Simulation summary

With r2SCAN, we obtain for YSc₂Au₆ (Immm) a density ρ of 13.09 g cm⁻³, a formation energy ΔE_cp relative to the most competing phases of 13 meV per atom, an E_coh of 4.51 eV atom⁻¹ and a DOS(E_F) of 0.35 per eV per atom.
With r²SCAN, for the best-conducting or the mean polarisation, we obtain for CaZrSe2 (R-3m) (remark: above a zero of ε1 at 2.59 eV that is too damped to count) an energy of the first plasmon for the polarisation of highest conductivity or averaged over polarisations of 11.62 eV.
With r²SCAN+rVV10, we obtain for PbBiO₂Cl (Pnma) a mean atomic volume of 19.3 A^3/atom. Experimentally, PbBiO2Cl (Cmcm) has a volume of 19.49 Å³/atom (diffraction).
With PBE0, we obtain for SrClF₃ (P6̄m2) a magnetic moment per atom of 0.00 Bohr magnetons per atom.
With r2SCAN, we obtain for BeAl2SiAs4 (I-42m) a magnetic moment per atom of 0.00 Bohr magnetons per atom.
Calculations on W₂SeS₃ (P6̄m2) with HSE06+D3 yield a calculated E_g of 1.28 eV.
With r2SCAN, we obtain for LaTaO₄ (C2/c) a density ρ of 7.69 g cm⁻³, a formation energy ΔE_cp relative to the most competing phases of -50 meV per atom and an E_coh of 7.39 eV atom⁻¹.
With r2SCAN, we obtain for Li2BeZnAs2 (I-42d) a mean atomic volume of 15.7 A^3/atom.
With HSE06, we obtain for KN₃H (P1) (remark: without LO-TO splitting) an ω_max(Γ) of 3577 cm^-1.
Calculations on Mg₂Cu₃Zn (R3̄m) with r2SCAN yield a density ρ of 5.84 g cm⁻³, a formation energy ΔE_cp relative to the most competing phases of -6 meV per atom, an E_coh of 2.94 eV atom⁻¹ and a DOS(E_F) of 0.36 per eV per atom.
Calculations on Pt₅Zn₄Ga (Cmmm) (spin-orbit: if heavy) with Ziman's formula (on r²SCAN's electron-phonon coupling, with PBEsol's spin-orbit correction) yield a (1/ρ)(dρ/dT) of the phonon-limited resistivity at 300 K in r2SCAN with any SOC correction of 0.348 % per K.
Calculations on a (100)-oriented CoBe₂Si₃ surface (I4cm) (no spin) with r2SCAN yield a surface formation energy of 1.02 J/m^2.
Calculations on a (201)-oriented Rb₂SnBr₂F₂ surface (Pnma) with r²SCAN+rVV10 yield a surface formation energy of 0.20 J/m^2.
Calculations on ZrBeAl (P-6m2) with r²SCAN+rVV10 yield a spectral bandwidth of optical hyperbolicity of 0.00 eV, a CIELAB chroma C*_ab of 4, a L* colour parameter of 74, an a* (redness/greenness) of 1, a b* of 4 and a lowest plasma energy ħω_p over all polarisations of 3.28 eV.
Calculations on SnNb₂O₄ (R3m) with r²SCAN+rVV10 yield a density ρ of 5.89 g cm⁻³, a formation energy ΔE_cp relative to the most competing phases of 229 meV per atom, an E_coh of 6.26 eV atom⁻¹ and a DOS(E_F) of 0.13 per eV per atom.
Calculations on a (202̄1)-oriented Co₆Ni₉Ga surface (P6̄m2) with r2SCAN yield a surface formation energy of 2.28 J/m^2.